Simulation summary

* orthorhombic CdZn₂S₃ (Imm2), neutral antisite Zn on the Cd sublattice (Zn_Cd), 30-site supercell, all Δμ = 0 relative to the elemental phases: vdW-DF3-opt2 (remark: doubtful: it includes the strain energy of another functional's geometry) formation energy -0.35 eV
* (1 1 0)-oriented monoclinic Rb₂TaF₂Br₄ surface (C2/m), film thickness 5.9 Å: HSE03+SOC theoretical Eg 0.00 eV
* tetragonal Ti₆RhCu (I4/mmm): hybrid DFT (HSE06) density of states within about 0.2 eV of the Fermi energy 0.654 states/eV per atom
* MnFePd3Ni3 (P4mm), neutral Fe-on-Ni antisite (next to 2 Fe, 2 Mn, 6 Ni and 2 Pd), 32-atom cell: r2SCAN+rVV10 density of states within about 0.4 eV of the Fermi energy 0.549 states/eV per atom, spin polarization around the Fermi energy -46.57 %, total spin magnetic moment of the cell 43.22 μ_B, highest spin moment of any atom 4.058 μ_B
* (1 0 0)-oriented orthorhombic LaCN₂F surface (Cmcm), film thickness 3.8 Å: DFT (LDA) (remark: doubtful: it includes the strain energy of another functional's geometry) surface energy per unit area 0.62 J/m^2
* (0 1 0)-oriented monoclinic HgZn₂SSe₂ surface (Cm), film thickness 4.0 Å: r2SCAN+D4+SOC EA 3.67 eV
* triclinic Ba₈SiGeBr₈ (P1̄): DFT (PBEsol) (remark: doubtful: the gap is so narrow that the bands may be inverted) effective mass of electrons 0.46 m_0
* orthorhombic Mg₄La₂AuAg (Amm2): WC (remark: doubtful: it includes the strain energy of another functional's geometry) ΔHf -0.37 eV/atom
* ZrNi4P2 (P42/mnm), W substituting for Zr, 1 in 4: r2SCAN+SOC density of states within about 0.4 eV of the Fermi energy 0.665 states/eV per atom
* triclinic Pb₂Ti₃O₈ (P1̄), Sb substituting for Pb (Sb_Pb), 1 out of 4: DFT (r2SCAN) total spin magnetic moment of the cell 1 μ_B, highest spin moment of any atom 0.317 μ_B
* tetragonal ZnCdSi₂As₄ (I4̄): DFT (r2SCAN) ΔHf -0.23 eV/atom
* (1 0 0)-oriented tetragonal YRh₂B₂C surface (I4/mmm), film thickness 7.5 Å: hybrid DFT (HSE06) density of states within about 0.2 eV of the Fermi energy 0.208 states/eV per atom
* orthorhombic Sc₂TaNbO₈ (Immm): WC effective mass of electrons 0.90 m_0
* CaCuP2, (100) film, about 10 Å thick (on the ordered crystal's own axes): DFT (PBEsol) work function 3.89 eV
* tetragonal MgInAlSe₄ (I4̄), Ge substituting for Al (Ge_Al), 1 out of 8: r2SCAN+D3(BJ)-ATM total spin magnetic moment of the cell 1 μ_B, highest spin moment of any atom 0.171 μ_B
* Sc6Al2O (Fm-3m): DFT (PBEsol) average volume per atom 18.6 A^3/atom
* MgPtCuIn (F-43m), Ni substituting for Cu, 1 in 8: DFT (r2SCAN) substitutional energy -0.02 eV
* rhombohedral Ba₂BiTaO₆ (R3̄), Zr substituting for Bi (Zr_Bi), 1 out of 4: OFR2 (remark: doubtful: it includes the strain energy of another functional's geometry) substitutional energy -4.96 eV
* monoclinic HgZn₂Te₃ (Pm), neutral vacant Zn site (Va_Zn) (site 3 of 4), 24-site supercell, all Δμ = 0 relative to the elemental phases: DFT (r2SCAN) formation energy 2.23 eV
* (1 0 0)-oriented tetragonal Cs₂CdGeTe₄ surface (I4̄2m), film thickness 9.0 Å: hybrid DFT (HSE06) theoretical Eg 2.14 eV
* TiPtTe4 (P-3m1), As substituting for Te (next to 3 Ti), 1 in 16: DFT (r2SCAN) (remark: doubtful: it includes the strain energy of another functional's geometry) substitutional energy 0.52 eV
* (1 1 0)-oriented tetragonal La₄YGa₅ surface (P4/mmm), film thickness 10.3 Å: r2SCAN+SOC density of states within about 0.2 eV of the Fermi energy 0.669 states/eV per atom
* tetragonal TaW₄Ge₂Si₈ (I4/mmm), Al substituting for Si (Al_Si) (site 2 of 4), 6.25% Al-doped: SOGGA density of states within about 0.4 eV of the Fermi energy 0.210 states/eV per atom
* Pb3TeSeBr2 (P-1): DFT (r2SCAN) effective mass of electrons 0.29 m_0
* (112̄0)-oriented trigonal LaYCu₂O₄ surface (P3̄m1), film thickness 7.3 Å: vdW-DF3-opt2 valence band maximum below the vacuum level 4.09 eV
* (1 1 0)-oriented cubic Ca₂AgIn surface (Fm3̄m), film thickness 7.9 Å: hybrid DFT (HSE06) work function 3.31 eV
* (0 0 1)-oriented monoclinic Fe₂IrRh₆ surface (C2/m), film thickness 6.4 Å: DFT (LDA) (remark: doubtful: it includes the strain energy of another functional's geometry) surface energy per unit area 2.86 J/m^2
* rhombohedral ordered Mg₀.₈Cd₀.₂Te (R3m), neutral vacant Te site (Va_Te) (site 3 of 5), 30-site supercell, all Δμ = 0 relative to the elemental phases: hybrid DFT (HSE06) formation energy 4.04 eV
* orthorhombic SnCd₄SeTe₄ (Fmmm): DFT (r2SCAN) density of states within about 0.4 eV of the Fermi energy 0.239 states/eV per atom
* Sr2ScRuO6 (C2/m): B3LYP (remark: not the ground state) theoretical largest eigenvalue gap in the neighborhood of the Fermi level 2.079 eV, theoretical E_LUMO − E_HOMO 2.079 eV, highest spin moment of any atom 1.807 μ_B; vs lab value: Sr2ScRuO6 (P21/c): ordered moment 1.97 μB (for Ru, 3 K, neutron powder diffraction)
* tetragonal MoCuAl₄ (P4/mmm), vanadium substituting for Mo, 1 out of 4: DFT (r2SCAN) unit cell dimension a 3.959 Å, c-axis length 6.555 Å, average bond length at the dopant site (8 nearest neighbors) 2.677 Å, ΔV/V (per-atom volumes) 0.637 %
* rhombohedral ScCrS₃ (R3̄): hybrid DFT (HSE06) theoretical largest eigenvalue gap in the neighborhood of the Fermi level 1.732 eV, theoretical E_LUMO − E_HOMO 1.732 eV, highest spin moment of any atom 3.028 μ_B